DFT results

TaWSe2Te2 (P-6m2), -2% uniaxial strain along [1-100]
functional: revTPSS
D(E) averaged from about 0.2 eV below to about 0.2 eV above E_F: 0.558 states/eV per atom

zinkosite (O4SZn)
functional: MACE-MPA-0 (machine-learned potential)
V/N: 12.1 A^3/atom
measured: volume 11.55 Å³/atom (diffraction)

Fe7Mn (Cmmm)
functional: PET-OMat-S (machine-learned potential)
min. optical phonon freq. at Γ (imag. as negative): 53.49 cm-1

Cs2Cu2Br3Cl3 (Fmm2)
functional: PET-OMAD-S (machine-learned potential)
remark: without LO-TO splitting
highest Γ-point phonon frequency: 364 cm-1

MgZnSe2 (P3m1), P3m1 order with 12% unlike pairs
functional: DFT-LDA
formation enthalpy: -0.94 eV/atom

fcc Cu, -3% biaxial strain in the (110) plane
functional: EAM (force field)
V/N: 11.6 A^3/atom
measured: unstrained Cu (Fm-3m): volume 11.49 Å³/atom (180 K, diffraction)

Cd2PI (P3m1)
functional: GGA-PBEsol
V/N: 31.0 A^3/atom

O7ScSi2Y (#12), C2 order with 67% unlike pairs
functional: GGA-PBE
CBM effective mass: 2.07 mₑ

matlockite (PbFCl) (P4/nmm), at 2 GPa
functional: GGA-PBE
remark: doubtful
hole effective mass (harmonic mean over directions): 0.877 mₑ

PtS2Se2Zr, two-dimensional crystal, +1.5% uniaxial strain in its plane, at right angles to a shortest lattice vector
functional: TPSS
remark: doubtful
EA: 4.80 eV

CsKSn2Cl6 (P4/mmm)
functional: HSE06@PBE
theoretical minimum direct energy gap: 1.066 eV

Ca5Ga2As6 (calcium gallium arsenide) (#55), +2.4% biaxial strain in the (100) plane, other dimensions held
functional: r²SCAN
average nearest-neighbor distance ⟨d_NN⟩: 2.715 Å
distance from gallium to the closest atom in its first coordination shell: 2.482 Å
d_max from Ga to its first coordination shell: 2.710 Å